{"compound": "FeCoNi2", "space_group": "Pmm2", "method": "SevenNet-0 (machine-learned potential)", "shear modulus (Hill average) [GPa]": 47.86, "Young's modulus (Hill average) [GPa]": 129.6, "Poisson's ratio (Hill average)": 0.354, "longitudinal speed of sound in a polycrystal [km/s]": 4.931, "transverse speed of sound in a polycrystal [km/s]": 2.341, "elastic Debye temperature [K]": 352.2}
{"compound": "B2 ScRu", "space_group": "Pm-3m", "method": "PBEsol", "density of states within about 0.2 eV of the Fermi level [states/eV per atom]": 0.923, "mean Fermi velocity [10⁵ m/s]": 5.156}
{"compound": "rock-salt LiBr", "space_group": "Fm-3m", "system": "+3.6% shear strain between [001] and [110]", "method": "PET-OMat-S (machine-learned potential)", "energy relative to the unstrained cell [meV/atom]": 1.685, "shear stress [GPa]": 0.718}
{"compound": "HfTiN2", "space_group": "P-6m2", "method": "optB88-vdW", "remark": "doubtful", "mean Fermi velocity [10⁵ m/s]": 4.017}
{"compound": "orthorhombic Fe₄Pt₃Pd", "space_group": "Cmmm, #65", "method": "RPBE", "density of states within about 0.2 eV of the Fermi level [states/eV per atom]": 0.656, "spin polarisation near the Fermi level [%]": -46.43, "largest spin moment on one atom [μB]": 2.952}
{"compound": "hexagonal hafnium(III) nitride", "space_group": "P6₃/mmc, #194", "method": "r2SCAN", "volume [Å³ per atom]": 11.9, "experiment": "HfN (Fm-3m): volume = 11.53 Å³/atom (diffraction)"}
{"compound": "In2AlSb3", "space_group": "I-4m2", "method": "LDA", "calculated band gap [eV]": 0.28}
{"compound": "monoclinic ordered Sn₀.₂₅Ge₀.₇₅S₀.₅Se₀.₅", "space_group": "Pm, #6", "system": "biaxially strained by -0.8% in the (001) plane", "method": "HSE06@PBE", "calculated band gap [eV]": 1.10}
{"compound": "rhombohedral Y₂Sc₂InN₅", "space_group": "R3m, #160", "system": "biaxially strained by -3% in the (112̄0) plane", "method": "AM05", "hole mass (harmonic mean over directions) [m_e]": 0.594, "energy relative to the unstrained cell [meV/atom]": 29.59, "mean in-plane stress, positive in tension [GPa]": -12.88}
{"compound": "rhombohedral NbCrCSi", "space_group": "R3m, #160", "system": "pressurized to 6 GPa", "method": "PW91", "density of states within about 0.2 eV of the Fermi level [states/eV per atom]": 0.871, "mean Fermi velocity [10⁵ m/s]": 2.657, "spin polarisation near the Fermi level [%]": -15.36, "largest spin moment on one atom [μB]": 0.573}
{"compound": "hexagonal iron diselenide", "space_group": "P6₃/mmc, #194", "method": "HSE06", "magnetic moment [μB per atom]": 0.67}
{"compound": "orthorhombic FeZn₃C₄", "space_group": "Immm, #71", "system": "pressurized to 8 GPa", "method": "PBEsol", "volume [Å³ per atom]": 9.4}
{"compound": "orthorhombic CoFe", "space_group": "Amm2, #38", "system": "biaxially strained by +2.4% in the (100) plane", "method": "PBEsol", "volume [Å³ per atom]": 11.2, "experiment": "unstrained CoFe (Pm-3m): volume = 11.66 Å³/atom (diffraction)"}
{"compound": "SiGe", "space_group": "Imm2", "method": "PET-MAD-S 1.6 (machine-learned potential)", "volume [Å³ per atom]": 21.4}
{"compound": "CaBrCl", "space_group": "P2/m", "system": "+2.4% biaxial strain in the (001) plane", "method": "PBE", "electron effective mass [electron masses]": 0.67}
{"compound": "tetragonal ordered AlSb₀.₆As₀.₄", "space_group": "I4̄m2, #119", "method": "PBEsol", "calculated band gap [eV]": 0.72}